Calculated properties

HSE gives MgZr3O (Pm-3m, No. 221) a volume of 18.1 Å³ per atom.
MACE-MPA-0+D3(BJ) (machine-learned potential) gives Cs2Mg3Zr2S8 (P-1, No. 2) a volume of 26.7 Å³ per atom.
PET-OMAD-S (machine-learned potential) predicts that A15 V3Ge (Pm-3n, No. 223) (-1% [001] uniaxial strain) has a volume of 12.9 Å³ per atom. When unstrained V3Ge (Pm-3n) is measured, the volume is 13.55 Å³/atom (diffraction).
GGA-PBEsol gives NbGe2 (Fddd) a volume of 16.0 Å³ per atom.
MACE-MPA-0 (machine-learned potential) predicts that LuMn2Si2 (I4/mmm, No. 139) has a volume of 15.2 Å³ per atom.
GGA-PBEsol gives FeCo2AlC (P4/mmm) a volume of 10.0 Å³ per atom.
r²SCAN gives Ta4Al2CN (P-3m1, No. 164) a volume of 14.0 Å³ per atom.
HISS gives Zn2Sn2AsBi2Sb (P1, No. 1) a volume of 30.8 Å³ per atom.
DFT-LDA predicts that TiIn6 (Fm-3m, No. 225) has a volume of 22.9 Å³ per atom.
GGA-PBEsol predicts that ScInAlN3 (P3m1, No. 156) (-2.25% [1-100] uniaxial strain) has a volume of 10.6 Å³ per atom.
optB88-vdW predicts that BiGaTe3 (Cmc21, No. 36) has a volume of 36.7 Å³ per atom.
DFT-LDA gives Al4PtNi (P2/m, No. 10) a volume of 13.8 Å³ per atom.